{"compound": "Cs2Sn2Cl3Br3", "space_group": "Amm2", "method": "DFT (PBE)", "heat of formation [eV per atom]": -1.42}
{"compound": "hafnium silicide HfSi", "space_group": "P63/mmc, no. 194", "system": "(11-20) surface, slab thickness = 7.5 Å", "method": "DFT (PBEsol)", "remark": "doubtful: it includes the strain energy of another functional's geometry", "surface energy [J/m²]": 1.80}
{"compound": "(100) intermetallic TaW surface", "space_group": "C2/m, no. 12", "system": "slab thickness = 6.4 Å", "method": "DFT (r2SCAN)", "remark": "doubtful: it includes the strain energy of another functional's geometry", "surface energy [J/m²]": 3.74}
{"compound": "wolframite-type ScNbO4", "space_group": "P2/c, no. 13", "method": "SevenNet-0+D3(BJ) (machine-learned potential)", "heat of formation [eV per atom]": -3.09}
{"compound": "tungsten molybdenum oxide WMoO6", "space_group": "P4mm, no. 99", "system": "nitrogen atom occupying an oxygen lattice site (next to 1 W), N doping level: 8.33%", "method": "DFT (PBEsol)", "total spin moment m_s of the cell [Bohr magnetons]": 1.075, "max. atomic spin moment m_s [Bohr magnetons]": 0.620}
{"compound": "(10-10) Ge3Si surface", "space_group": "P63mc, no. 186", "system": "7.0 Å thick hydrogen-passivated film", "method": "HSE06@PBE", "conduction band minimum below the vacuum level [eV]": 3.28}
{"compound": "CuAu-ordered Ga2SbAs", "space_group": "P-4m2", "method": "DFT (PBE)", "a-axis lattice constant [Å]": 4.235, "cell parameter along the c axis [Å]": 5.983}
{"compound": "titanium tin oxide TiSnO4", "space_group": "I-4m2, no. 119", "system": "(100) surface, slab thickness = 3.9 Å", "method": "DFT (PBE)", "conduction band minimum below the vacuum level [eV]": 4.92}
{"compound": "magnesium copper tin antimonide Mg2Cu2SnSb", "space_group": "Pmn21, no. 31", "system": "(100) surface, slab thickness = 8.7 Å", "method": "DFT (PBEsol)", "surface energy [J/m²]": 0.97}
{"compound": "FeS2", "system": "(001) film, about 8 Å thick", "method": "DFT (PBE)", "ionization potential (IP) [eV]": 4.50}
{"compound": "intermetallic MnCoNi6", "space_group": "P4/mmm, no. 123", "system": "neutral manganese-on-cobalt antisite defect, 32-atom supercell", "method": "DFT (PBE)", "mean radial displacement of the defect's first coordination shell (positive outward) [Å]": 0.027, "maximum host-atom displacement [Å]": 0.028}
{"compound": "TaSi3C4", "space_group": "P3m1, no. 156", "system": "indium atom occupying a silicon lattice site (site 2 of 3), 1 of 12 replaced", "method": "DFT (PBE)", "remark": "doubtful", "mean density of states in a window of roughly ±0.4 eV centred on E_F [states/eV per atom]": 0.243}
{"compound": "SnGe3Si2N8", "space_group": "Pm", "system": "neutral N vacancy (site 2 of 8), 28-atom cell", "method": "optB88-vdW", "calculated largest energy gap near the Fermi level [eV]": 0.707, "calculated electronic gap between occupied and empty levels [eV]": 0.000}
{"compound": "titanium iron sulfide TiFeS2", "space_group": "P-3m1, no. 164", "method": "DFT (PBE)", "mean atomic volume [A^3/atom]": 14.5}
{"compound": "intermetallic ZrTiSn2", "space_group": "Pmn21, no. 31", "method": "DFT (PBEsol)", "mean density of states in a window of roughly ±0.2 eV centred on E_F [states/eV per atom]": 0.388}
{"compound": "(111) L12 Ni3Fe surface", "system": "slab thickness = 8.1 Å", "method": "DFT (PBE)", "WF [eV]": 5.05}
{"compound": "Sc2In2AlGaN6", "space_group": "Cm", "method": "DFT (PBEsol)", "heat of formation [eV per atom]": -0.80}
{"compound": "lead tin selenide Pb2SnSe3", "space_group": "P-3m1, no. 164", "method": "DFT (PBEsol)", "heat of formation [eV per atom]": -0.50}
{"compound": "zinc thallium gallium oxide ZnTlGaO4", "space_group": "R3m, no. 160", "method": "DFT (PBE)", "mean atomic volume [A^3/atom]": 12.8}
{"compound": "scandium indium aluminum nitride ScIn3Al2N6", "space_group": "Cm, no. 8", "system": "neutral nitrogen self-interstitial, 36-atom supercell", "method": "DFT (PBEsol)", "total spin moment m_s of the cell [Bohr magnetons]": 1, "max. atomic spin moment m_s [Bohr magnetons]": 0.368}
{"compound": "Hf2ZrSe3Te3", "space_group": "Cm, no. 8", "system": "two-dimensional structure, number of layers: 2", "method": "r2SCAN+rVV10", "WF [eV]": 5.03}
{"compound": "manganese antimonide MnSb", "space_group": "P63/mmc, no. 194", "method": "PET-OMat-S (machine-learned potential)", "mean atomic volume [A^3/atom]": 20.1, "measured": "volume 21.26 Å³/atom (diffraction)"}
{"compound": "NaLiBaCa5N2", "space_group": "Amm2, no. 38", "method": "DFT (r2SCAN)", "remark": "doubtful: it includes the strain energy of another functional's geometry", "mixing energy relative to NaLiBa6N2 and NaLiCa6N2 in the P-6m2 structure [meV/atom]": 16.44}
{"compound": "GaAl3P2As2", "space_group": "Pm, no. 6", "system": "silicon atom occupying a gallium lattice site, 1 of 4 replaced", "method": "MACE-MPA-0 (machine-learned potential)", "substitutional energy [eV]": 0.85}
{"compound": "niobium selenide NbSe2", "space_group": "P63/mmc, no. 194", "system": "two-dimensional structure, number of layers: 3", "method": "PBE+D3(BJ)", "energy of cleavage [J/m²]": 0.59}
{"compound": "β-Si3N4", "space_group": "P63/m", "system": "Ge substituting for N (site 2 of 2), 1 in 16", "method": "PBE+D3(BJ)", "remark": "doubtful", "total spin moment m_s of the cell [Bohr magnetons]": 0.333, "max. atomic spin moment m_s [Bohr magnetons]": 0.054}
{"compound": "orthorhombic Cu2GeSe3", "space_group": "Imm2", "method": "DFT (PBEsol)", "heat of formation [eV per atom]": -0.22, "measured": "formation enthalpy -173.9 kJ/mol (298 K, EMF)"}
{"compound": "Ga3PAs2", "space_group": "P3m1", "system": "(11-20) surface, 7.9 Å film", "method": "PET-OMat-S (machine-learned potential)", "surface energy [J/m²]": 0.58}
{"compound": "tantalum sulfide TaS2", "system": "bismuth atom occupying a tantalum lattice site in a sheet, 1 of 12 replaced", "method": "DFT (PBEsol)", "mean density of states in a window of roughly ±0.4 eV centred on E_F [states/eV per atom]": 0.417}
{"compound": "NaLiTaNbO6", "space_group": "R3", "method": "DFT (PBEsol)", "remark": "doubtful", "harmonic mean of the directional hole effective masses [m0]": 2.265}
{"compound": "iron bromide FeBr3", "space_group": "R-3, no. 148", "method": "DFT (LDA)", "calculated largest energy gap near the Fermi level [eV]": 0.431, "calculated electronic gap between occupied and empty levels [eV]": 0.431}
{"compound": "In4TeSe2S", "space_group": "P3m1, no. 156", "system": "antimony atom occupying a selenium lattice site (site 2 of 2), 1 of 8 replaced", "method": "PET-OMat-S+D3(BJ) (machine-learned potential)", "substitutional energy [eV]": 1.64}